DFT results

When orthorhombic SbF3 in Ama2, No. 40 is calculated with optB86b-vdW, the V/N is 16.0 Å3/atom. In the lab, SbF3 (Ama2) shows a volume of 16.76 Å³/atom (diffraction).
We ran optB86b-vdW on trigonal Tb2CI2 in P-3m1, No. 164 and found that its V/N is 27.0 Å3/atom.